Simulation summary

compound  space group  system  functional  remark  result  experimental value
MoW3Se6Te2  No. 25  uniaxial strain ∥ [001]: +2%  PBE+D3(BJ)  doubtful: the k-points may have missed a band edge, or a crossing of bands  m_e* 0.63 m₀  -
GeGaSbSe4  -  sheet  DFT-PBE  -  ionization potential (IP) 5.11 eV  -
ReO3-type WO3  -  +1% (001) biaxial strain, out-of-plane dimension fixed  DFT-PBEsol  without LO-TO splitting  top zone-centre optical mode 555 cm⁻¹  -
AlGaSe3  No. 167  -  MACE-MPA-0 (machine-learned potential)  -  bulk elastic modulus 50 GPa  -
CdBaAsF  No. 129  uniaxial strain ∥ [001]: +3%  MACE-MPA-0 (machine-learned potential)  -  E_strain 2.366 meV atom⁻¹; σ_uniaxial (tensile > 0) 1.061 GPa  -
GeSc2Se2Te2  No. 44  -  DFT (LDA)  -  calculated E_g^dir 0.152 eV  -
Si6Ge5Sn  No. 8  under +4.5% shear between [010] and [100]  DFT-PBE  -  E_strain 6.301 meV atom⁻¹; tangential stress 1.861 GPa  -
GaP  -  -  PBE+D3  -  average volume per atom 20.6 Å^3/atom  volume = 20.24 Å³/atom (diffraction)
Sn2ScKO6  No. 38  -  DFT-r2SCAN  -  formation energy -2.20 eV atom⁻¹  -
ZnGa2Te4  Aem2  -  PET-OMat-S (machine-learned potential)  -  configurational energy (I-4 ordering taken as zero) 8.132 meV atom⁻¹  -
CeB3C3  No. 160  -  DFT-PBEsol  -  average volume per atom 9.4 Å^3/atom  -
AlMoTi2C2  No. 186  -2% biaxial strain parallel to (11-20)  DFT-r2SCAN  -  a 3.006 Å; c-axis lattice parameter 18.16 Å; density 5.585 g/cm^3; mean NN distance 2.186 Å; shortest C–neighbor distance in the first coordination shell 2.048 Å; first-shell C bond distance (max.) 2.191 Å  -